Simulation summary

Fe1 Rh1 V4 [P4/mmm] / r2SCAN / calculated bandgap 0.0 eV
Mn15 O24 Sn1 [R-3] / r2SCAN+U / calculated bandgap 0.0 eV
Ba2AgZrS5 [Cmc21] / HSE06 / calculated bandgap 0.0 eV
Cu3 In1 S4 [Pmn2_1] / HSE06 / calculated bandgap 0.0 eV
In1 O6 Rh1 Sr2 [Fm-3m] / HSE06 / calculated bandgap 1.2 eV
C8H6N6NiZn [C2/c] / HSE06 / calculated bandgap 5.2 eV
KSr3IrO6 [R-3c] / HSE06 / calculated bandgap 1.3 eV
C4H5N5O4 [Pc] / HSE06 / calculated bandgap 2.5 eV
C16H20CoN14S2 [P-1] / HSE06 / calculated bandgap 3.9 eV
Mn1 Na3 S6 Ti2 [P-1] / HSE06 / calculated bandgap 1.3 eV
tetragonal praseodymium orthovanadate [I4_1/amd] / HSE06 (remark: 4f levels left out) / calculated bandgap 4.5 eV; vs observed: band gap 3.06 eV (optical absorption)
Au4GaSnSb2 [I4/mmm] / r2SCAN / calculated bandgap 0.0 eV
Ag6 Ga1 Zn6 [P6/mmm] / r2SCAN / calculated bandgap 0.0 eV
Ag5 Au5 Pt2 [C2/m] / HSE06 / calculated bandgap 0.0 eV
C7H7NS4W [P-1] / HSE06 / calculated bandgap 2.2 eV
Cl9 Cu2 K3 Pu1 [C2/m] / r2SCAN+rVV10 / calculated bandgap 0.0 eV
Li2 Sn1 Zn1 [Fm-3m] / HSE06 / calculated bandgap 0.0 eV
Mo1 O6 Se1 Sr1 [P-1] / HSE06 / calculated bandgap 3.6 eV
C10H7BrN2 [P2_1/c] / HSE06 / calculated bandgap 4.0 eV
Ga1 Mg6 Sn2 [Immm] / r2SCAN / calculated bandgap 0.0 eV
B2 Eu3 S6 [C2/c] / HSE06 / calculated bandgap 1.7 eV
Rh2 Si2 Sr1 [Fddd] / HSE06 / calculated bandgap 0.0 eV
Ag8 Se6 Te1 [Pmn2_1] / HSE06 / calculated bandgap 0.3 eV
Br2 F1 Rb1 [P4/mmm] / HSE06 / calculated bandgap 2.8 eV
Ge4 Se3 Te1 [R3m] / HSE06 / calculated bandgap 0.4 eV
Ba1 Ce1 Mn1 N4 [P2_1/m] / r2SCAN / calculated bandgap 0.0 eV
Bi4 Mn2 Nb4 O23 Sr4 [C2/m] / HSE06 / calculated bandgap 2.1 eV
Ge1 K1 Nb1 O5 [C2/c] / HSE06 / calculated bandgap 4.4 eV
Cs2 Ge1 Mg1 S4 [Fddd] / HSE06 / calculated bandgap 3.9 eV
Na3V(SO4)3 [P-1] / HSE06 / calculated bandgap 3.0 eV
Al2 Ge2 Sr1 [I4/mmm] / HSE06 / calculated bandgap 0.0 eV
Al1 Rh2 Y6 [Immm] / r2SCAN / calculated bandgap 0.0 eV